First-principles data

Formula	Space group	System	Functional	Remark	Result	measured
tetragonal SrSe₃	P4̄2₁m	-	r2SCAN	-	theoretical electronic band gap 1.41 eV	-
cubic InRu₄Hf₃	Im3̄m	-	r2SCAN	-	cell volume per atom 16.6 Å³ per atom	-
triclinic Sn₁₁AuBa₄O₁₆	P1	(011)-oriented surface	r2SCAN	-	E_surf 0.40 J/m²	-
orthorhombic AlIn₅Hf₄	Cmmm	-	r2SCAN+rVV10	-	magnetic moment per atom 0.00 μB/atom	-
LiCaAsO4	Cmcm	-	r2SCAN	-	theoretical electronic band gap 4.39 eV	-
SnSiO3	R-3	-	the RPA on parting layers (on PBEsol's orbitals, with r2SCAN+rVV10's spacing and relaxation)	-	RPA exfoliation energy 9.2 meV Å⁻²	-
cubic Sc₅AgS₈	F4̄3m	-	r2SCAN	-	ρ_calc 3.17 g/cm^3; energy above the convex hull of competing phases 31 meV/atom; cohesive energy (E_coh) 5.28 eV/atom	-
trigonal GaGeO₃	P3̄1m	Ti dopant on a Ge site	r2SCAN, against HSE06's band edges	-	donor ionization energy 2.42 eV; deepest defect level measured from the nearest band edge 1.51 eV	-
Ag2CdSiTe3Se	Cm	(221) surface	HSE06, as a correction to r2SCAN+rVV10	a learned potential puts a cut that couldn't be used 0.08 J/m² lower	IP (HSE06) 5.49 eV; EA (HSE06) 4.24 eV	-
Na2Te2O5	C2/c	start: r²SCAN	G₀W₀@r2SCAN	-	smallest direct quasiparticle gap from G0W0 on top of r2SCAN 5.00 eV; smallest vertical gap minus band gap by single-shot GW on r2SCAN orbitals 0.02 eV	-
rhombohedral Ir₃Cu₃S₈	R3̄m	-	r2SCAN	-	elastic shear modulus 38 GPa; Young's modulus 103 GPa	-
ScHf3N4	Pm-3m	interstitial Se	r2SCAN	with one N atom pushed out of its site, with the framework broken	single-atom selenium binding energy in the host -7.93 eV	-
SnW17Se36	P-6m2	-	r2SCAN+rVV10	the magnetic order is undecided	largest atomic magnetic moment 0.18 μB; magnetization 0.02 T; energy by which FM order is favored over the best competing order 0.0 meV per magnetic atom	-
defect chalcopyrite cadmium gallium selenide	-	-	r2SCAN+rVV10	-	elongation of the equilibrium crystal shape 1.07; degree of flatness of the equilibrium particle shape 1; area fraction of the dominant facet family in the Wulff shape 38 %; area-averaged γ of the equilibrium crystal shape (ECS) 0.62 J/m²; energy of formation of a 5 nm nanocrystal -0.609 eV/atom; ECS sphericity 0.95	-
hexagonal Ga₃CoEr₂	P6₃/mmc	(101̄1)-oriented surface	r2SCAN	-	E_surf 1.29 J/m²	-
orthorhombic Mg₂GeSiN₄	Pmn2₁	interstitial K atom	r2SCAN, against HSE06's band edges	-	donor ionization energy 0.66 eV; deepest defect level measured from the nearest band edge 0.66 eV	-
tetragonal Be₁₆Zn₁₅PbSe₃₂	I4̄	-	B3LYP	-	cell volume per atom 21.0 Å³ per atom	-
cubic Zn₂La₄O	Fd3̄m	(211)-oriented surface	r2SCAN+rVV10	-	E_surf 1.11 J/m²	-
cubic K₃AsSe₃	P2₁3	-	r2SCAN	-	ΔEf -1.08 eV/atom	-
orthorhombic silver thiophosphate	Pmn2₁	Pt dopant on an Ag site	the study of a defect (r2SCAN, against HSE06's band edges)	-	defect formation energy E_f (EF at midgap, most favorable chemical potentials) 1.74 eV	-
rhombohedral GaMnV₆	R3̄m	(112̄6)-oriented surface	r2SCAN	-	E_surf 2.57 J/m²	-
tetragonal Y₉Sb₅O₅	P4/n	(001)-oriented surface	r2SCAN	-	r2SCAN-calculated energy of nondissociative adsorption of H₂ -0.17 eV	-
body-centered cubic rhenium	-	-	r2SCAN	-	cell volume per atom 14.8 Å³ per atom	Re (P63/mmc): volume 14.71 Å³/atom (diffraction)
antiperovskite Sc3AlC	Pm-3m	(310) surface	r2SCAN+rVV10	-	E_surf 2.08 J/m²	-
trigonal CuCoSb₂	P3̄m1	(022̄1)-oriented surface	r2SCAN	-	workfunction 4.59 eV	-
monoclinic Co₂La₂Ge₂C	C2/m	-	r2SCAN	-	cell volume per atom 18.4 Å³ per atom	-
Zr2Co3Ga	P63/mmc	(10-11) surface	r2SCAN	-	E_surf 2.14 J/m²	-
cubic Sc₅La₃O₁₂	Ia3̄d	-	HSE06	-	theoretical smallest direct gap 5.23 eV; ρ_calc 4.88 g/cm^3; energy above the convex hull of competing phases 70 meV/atom	-
trigonal In₄Sc₈ZnO₁₈	P3	without spin polarization	r2SCAN	-	ρ_calc 5.13 g/cm^3; cohesive energy (E_coh) 5.96 eV/atom	-
triclinic Ga₂Si₂O₇	P1̄	-	r2SCAN	-	EST (hole) 1.002 eV; single-particle level of the hole polaron measured from the VBM 2.54 eV	-
monoclinic ZnAg₂GeTe₃S	Cm	-	HSE06+D3	-	theoretical electronic band gap 0.60 eV	-
cubic titanium phosphide	Fm3̄m	without spin polarization	r2SCAN	-	cell volume per atom 15.5 Å³ per atom	-